Rb8I4Br3 in C2/m, monoclinic | r2SCAN+rVV10 | calculated bandgap 0.55 eV
MnPbLi3O6 in P1, triclinic | DFT-HSE06 | calculated bandgap 1.38 eV
AuVS2 in P63/mmc | DFT-HSE06 | calculated bandgap 0.51 eV
orthorhombic Cu3AsS4 | GW (G0W0@HSE06) | calculated bandgap 1.15 eV; vs observed: band gap 1.24 eV
NaBa3N in P63/mmc | r2SCAN+rVV10 | calculated bandgap 0.00 eV; vs observed: band gap 0 eV (metallic, no gap)
half-Heusler NiHoSb, on the r2SCAN structure | G0W0@r2SCAN (remark: 4f levels left out) | calculated bandgap 0.55 eV; vs observed: band gap 0.15 eV (thermal activation gap)
wittichenite (Cu3BiS3), on the r2SCAN structure | G0W0@HSE06 | calculated bandgap 1.88 eV; vs observed: optical gap 1.45 eV (approximate value)
PbCrO4 in P21/c, on the r2SCAN structure | G0W0@HSE06 | calculated bandgap 3.48 eV; vs observed: band gap 2.3 eV (monazite, monoclinic P21/n, optical absorption)
MgCe3Rb3S8 in R-3m, rhombohedral | DFT-HSE06 | calculated bandgap 1.13 eV
RuNiZr2Sb2 in I-42d, tetragonal | GW (G0W0@r2SCAN) | calculated bandgap 0.79 eV
FeCoMgO4 in P4122, tetragonal | DFT-HSE06 | calculated bandgap 3.45 eV
β-GaAgO2 | GW (G0W0@r2SCAN) | calculated bandgap 2.32 eV; vs observed: band gap 2.19 eV (powder)
Ag5CsTe3 in P42/mnm, tetragonal, on the r2SCAN+rVV10 structure | G0W0@r2SCAN, plus r2SCAN's shift by spin-orbit coupling | calculated bandgap 0.47 eV
CuZn2InSe4 in I-42m | GW (G0W0@r2SCAN) | calculated bandgap 1.50 eV
InCeSr2S5 in Cmc21, orthorhombic | DFT-HSE06 | calculated bandgap 2.50 eV
KNiFe2Cl8 in C2/m | DFT-HSE06 | calculated bandgap 0.55 eV
SrAs0.5Ru1.5O6 in P-31m, trigonal, random substitutional alloy | DFT-HSE06 | calculated bandgap 2.07 eV
HfLaBa2O6 in C2/m, monoclinic | DFT-HSE06 | calculated bandgap 0.16 eV
AlMg3La4 in P4/mmm, tetragonal | DFT-r2SCAN | calculated bandgap 0.00 eV
IrNiSrBa in R3m, rhombohedral | r2SCAN+rVV10 | calculated bandgap 0.00 eV
filled skutterudite Fe4CeP12, on the r2SCAN structure | G0W0@HSE06 | calculated bandgap 0.51 eV; vs observed: optical gap 0.23 eV (filled skutterudite, optical)
monoclinic VLaO4, on the r2SCAN structure | G0W0@PBE | calculated bandgap 5.48 eV; vs observed: band gap 3.5 eV (monoclinic monazite, powder)
Ni2CuO4 in Fd-3m, cubic | DFT-HSE06 | calculated bandgap 0.37 eV
AlInAg2Se4 in I-4, tetragonal | GW (G0W0@r2SCAN) | calculated bandgap 1.91 eV